Compound, Symmetry, Method, Result, measured
ditantalum hydride, "C2/m, monoclinic", DFT-PBE, density ρ 15.61 g cm⁻³; average nearest-neighbour interatomic distance 1.932 angstrom; unit cell dimension a 4.866 angstrom; lattice constant b 3.259 angstrom; length of lattice vector c 4.903 angstrom; β (conventional cell) 96.78 deg, -
L21 Cu2InSc, -, DFT-PBE, density ρ 7.171 g cm⁻³; average nearest-neighbour interatomic distance 2.784 angstrom; unit cell dimension a 6.429 angstrom; ⟨d⟩ from the Cu site to its 8 NNs 2.784 angstrom, a = 6.362 Å (diffraction)
rock-salt SnS, Fm-3m, DFT-r2SCAN, density ρ 5.114 g cm⁻³; average nearest-neighbour interatomic distance 2.904 angstrom; unit cell dimension a 5.807 angstrom; ⟨d⟩ from the S site to its 6 NNs 2.904 angstrom, "a = 5.8 Å (NaCl type, 298 K); SnS (orthorhombic, Pnma): density = 5.08 g/cm³"
MoCr6Co, P-6m2, DFT-PBEsol, density ρ 8.219 g cm⁻³; average nearest-neighbour interatomic distance 2.447 angstrom; unit cell dimension a 5.053 angstrom; length of lattice vector c 4.265 angstrom; ⟨d⟩ from the Cr site to its 12 NNs 2.553 angstrom, -
ordered Al1.5Ga0.5O3, "R3, rhombohedral", DFT-PBEsol, density ρ 4.631 g cm⁻³; average nearest-neighbour interatomic distance 1.873 angstrom; unit cell dimension a 4.832 angstrom; length of lattice vector c 13.12 angstrom; ⟨d⟩ from the Al site to its 6 NNs 1.921 angstrom, -
Si2TaTi, "Pmmm, orthorhombic", DFT-PBEsol, density ρ 7.989 g cm⁻³; average nearest-neighbour interatomic distance 2.581 angstrom; unit cell dimension a 3.545 angstrom; lattice constant b 3.751 angstrom; length of lattice vector c 4.455 angstrom; ⟨d⟩ from the Ta site to its 12 NNs 2.780 angstrom, -
Hf2Zr3S10, I4/mmm, DFT-PBEsol, density ρ 5.378 g cm⁻³; average nearest-neighbour interatomic distance 2.667 angstrom; unit cell dimension a 4.363 angstrom; length of lattice vector c 30.86 angstrom; ⟨d⟩ from the S site to its 4 NNs 2.672 angstrom, -
NbW5, "Cmmm, orthorhombic", DFT-r2SCAN, density ρ 17.25 g cm⁻³; average nearest-neighbour interatomic distance 2.740 angstrom; unit cell dimension a 3.185 angstrom; lattice constant b 4.508 angstrom; length of lattice vector c 13.57 angstrom; ⟨d⟩ from the Nb site to its 8 NNs 2.791 angstrom, -